Calculated properties

formula, symmetry, method, bulk modulus [GPa], observed
cubic Sc2O3, Ia-3, HSE, 183, "bulk modulus = 189 GPa (powder, equation of state)"